DFT results

ScNbFe4 [F-43m] was studied in r²SCAN+rVV10, where its average DOS within approximately ±0.2 eV of the Fermi level equals 0.649 states/eV per atom, its spin polarisation near the Fermi level equals 11.97 % and its largest atomic spin magnetic moment equals 2.443 μ_B.
Ba2ZrSnO6 [No. 225] was studied in HSE12, where its calculated band gap E_g equals 6.57 eV. Measurements on BaZr0.5Sn0.5O3 (alloy, Pm-3m) find a band gap of 4.2 eV (UV-vis diffuse reflectance at room temperature).
Within hybrid DFT (HSE06), ScRuNiAl [F-43m] is found to have an average DOS within approximately ±0.2 eV of the Fermi level of 0.135 states/eV per atom, a G_H of 99.04 GPa, an E_VRH of 247.6 GPa, a c11 of 303.8 GPa, a c12 of 95.97 GPa and a c44 of 95.92 GPa.
LaHfPd2 [No. 123] was studied in MACE-MPA-0 (machine-learned potential), where its V/N equals 21.5 Å^3/atom.
MnNbVO6 [No. 1] was studied in hybrid DFT (HSE06) (remark: doubtful), where its m_h* (harmonic average over directions) equals 5.510 m_e.
inverse Heusler Mn2RuSn ((111) in-plane biaxial strain of -1%) was studied in DFT (PBEsol) (remark: doubtful), where its average DOS within approximately ±0.2 eV of the Fermi level equals 0.524 states/eV per atom, its average electron speed at the Fermi level equals 1.945 10⁵ m/s, its spin polarisation near the Fermi level equals 88.77 %, its largest atomic spin magnetic moment equals 3.115 μ_B, its total energy per atom referenced to zero strain equals 3.400 meV/atom and its avg. in-plane stress (+ = tension) equals -4.010 GPa.
Within MACE-MPA-0+D3(BJ) (machine-learned potential), MoN2 [No. 187] ((0001) in-plane biaxial strain of +0.75%) is found to have a total energy per atom referenced to zero strain of 1.467 meV/atom and an avg. in-plane stress (+ = tension) of 3.250 GPa.
half-Heusler TiCoAs was studied in DD-r²SCANH, where its calculated band gap E_g equals 1.67 eV.
TaTiSi [No. 139] was studied in vdW-DF2, where its V/N equals 16.5 Å^3/atom.
Within BLYP, Pt2Al [No. 225] is found to have a V/N of 17.5 Å^3/atom.
Fe2Co3Ge [No. 164] (-2% uniaxial strain parallel to [0001]) was studied in MS-PBEl, where its calculated band gap E_g equals 0.00 eV.
CaZnGeS4 [No. 82] was studied in DFT (PBEsol), where its E_form equals -0.99 eV/atom.